DFT results

Compound  Space group  System  expt.  Functional  Remark  Result
AlGa5As6  P31m  -  -  SCAN  -  electron effective mass m* 0.06 m_e
MoW6  Fmmm  +1.5% uniaxial strain along [010]  -  GGA-PBEsol  -  volume 15.7 Å³/atom
rock-salt vanadium nitride  -  -  volume 8.79 Å³/atom (diffraction)  GFN1-xTB (tight binding)  -  volume 8.3 Å³/atom
low cristobalite (silica)  -  +2.4% biaxial strain in the (001) plane  -  PET-MAD-S 1.6+D3(BJ) (machine-learned potential)  -  ΔE vs. the undeformed cell 2.964 meV atom⁻¹; mean biaxial stress (tension positive) 1.370 GPa
CrTiC2  R-3m  -  -  AM05  -  DOS near EF (about ±0.2 eV) 0.467 states/eV per atom; Fermi-surface average of vF 2.940 10⁵ m/s
K2CaZnF6  P4/mmm  -  -  HSE06@PBE  -  theoretical min. direct gap 8.009 eV
NiRu2  P6_3/mmc  -  -  WC  -  DOS near EF (about ±0.2 eV) 1.115 states/eV per atom
BiSbTe3  Cc  -  -  PET-MAD-S 1.6 (machine-learned potential)  -  Hill shear modulus 7.21 GPa; isotropic Young's modulus in the Voigt–Reuss–Hill (VRH) scheme 18.88 GPa; Poisson's ratio (Hill) 0.310; polycrystalline longitudinal sound velocity 1.977 km/s; transverse acoustic velocity vT in polycrystalline form 1.038 km/s; elastic-constant Debye temperature TD 105.2 K
chromium nitride  I4/mmm  -  -  WC  doubtful  DOS near EF (about ±0.4 eV) 0.599 states/eV per atom
GeSiO4  Pc  -1.5% biaxial strain in the (001) plane  -  DFT-LDA  -  electron effective mass m* 0.52 m_e
NiPdCoFe  Pmmm  -  -  GGA-PBEsol  -  DOS near EF (about ±0.2 eV) 0.721 states/eV per atom; Fermi-surface average of vF 3.339 10⁵ m/s; spin polarization around the Fermi energy -62.07 %; maximum atom-resolved spin moment 2.840 μ_B
tetragonal tungsten trioxide  P4/ncc  -  volume 13.74 Å³/atom (diffraction)  revPBE  -  volume 14.6 Å³/atom
BiAsSe2Te  R3m  -  -  PBE+D3(BJ)  -  mh* (harmonic average over directions) 0.161 m_e; Hill shear modulus 27.09 GPa; isotropic Young's modulus in the Voigt–Reuss–Hill (VRH) scheme 67.07 GPa; c11 91.20 GPa; c12 26.63 GPa
Mg7S5Se2  I-4m2  -  -  GGA-PBEsol  without LO-TO splitting  highest-frequency Γ mode without LO–TO splitting 397 cm-1
InScN2  P4/mmm  -  -  PW91  -  theoretical bandgap 0.62 eV
Cu5AgI6  Pm  -0.75% uniaxial strain along [010]  -  PBE+D3+SOC  -  mh* (harmonic average over directions) 0.407 m_e
GaAlPSb  P3m1  +2.25% shear strain between [1-100] and [0001]  -  GGA-PBEsol  -  frequency of the lowest Γ-point optical mode (negative values denote imaginary frequencies) 47.92 cm-1
Al4GaPAs4  R3m  +1% biaxial strain in the (0001) plane  -  r²SCAN  -  static dielectric constant ε0 10.8
alpha-silicon nitride  P31c  -  Young's modulus 320 GPa (α, ceramic); Si3N4 (phase not stated): shear modulus 123 GPa  GGA-PBEsol  -  Hill shear modulus 130.4 GPa; isotropic Young's modulus in the Voigt–Reuss–Hill (VRH) scheme 328.4 GPa; c11 403.3 GPa; c12 144.4 GPa; c13 127.2 GPa
AsSbSe2Te  R3m  -  -  PBE+D3(BJ)  -  frequency of the lowest Γ-point optical mode (negative values denote imaginary frequencies) 52.49 cm-1
SnSeTe  P3m1  -0.75% uniaxial strain along [1-100]  -  PBE+D3(BJ)  -  cell parameter a 4.094 Å; unit-cell parameter c 5.572 Å; mass per unit volume 6.650 g/cm^3; average nearest-neighbour interatomic distance 2.886 Å; shortest Te–neighbor distance in the first coordination shell 2.966 Å; maximum first-shell bond length around tellurium 3.242 Å
MoWC  I-4m2  -  -  revTPSS  -  DOS near EF (about ±0.2 eV) 0.411 states/eV per atom
Mg2CdZnO4  P4mm  -  -  GGA-PBE  -  static dielectric constant ε0 24.9
SnGeBi4Te8  -  2D form, +1% uniaxial strain in its plane, at right angles to a shortest lattice vector  -  GGA-PBEsol  -  cell parameter a 4.290 Å; lattice parameter b 7.535 Å; average nearest-neighbour interatomic distance 3.009 Å; thickness excluding van der Waals radii 11.21 Å; shortest Te–neighbor distance in the first coordination shell 2.790 Å; maximum first-shell bond length around tellurium 3.306 Å
Sn2WFe  P2_1  -  -  SCAN  -  DOS near EF (about ±0.2 eV) 0.523 states/eV per atom; spin polarization around the Fermi energy -26.33 %; maximum atom-resolved spin moment 2.586 μ_B
MgSn5O6  P4mm  +2.25% biaxial strain in the (001) plane  -  PET-OMAD-S+D3(BJ) (machine-learned potential)  -  ΔE vs. the undeformed cell 8.397 meV atom⁻¹; mean biaxial stress (tension positive) 3.503 GPa
Al6Ni5Co  P2/m  -0.8% biaxial strain in the (001) plane  -  EAM (force field)  -  ΔE vs. the undeformed cell 1.139 meV atom⁻¹; mean biaxial stress (tension positive) -2.017 GPa
BiThSe  P4/nmm  -  -  GGA-PBEsol  -  volume 27.2 Å³/atom
SnPt2Li  Fm-3m  -  -  PET-MAD-S 1.6 (machine-learned potential)  -  volume 15.6 Å³/atom
Ca2SeTe  R-3m  -2% biaxial strain in the (10-10) plane  -  GGA-PBE  -  volume 28.8 Å³/atom
Li2Si  R-3m  -3% uniaxial strain along [0001]  -  GGA-PBE  -  volume 16.6 Å³/atom
NbHfCN  P3m1  -  -  PW91  -  DOS near EF (about ±0.2 eV) 0.172 states/eV per atom; Fermi-surface average of vF 4.663 10⁵ m/s